DFT results

delafossite AlCuO2 (space group R-3m, rhombohedral) | rev-vdW-DF2 | volume 10.1 Å³/atom [lab value: volume = 10.04 Å³/atom (diffraction)]
orthorhombic Zn2CuSi (space group Pmm2, orthorhombic) | DFT-LDA | volume 13.2 Å³/atom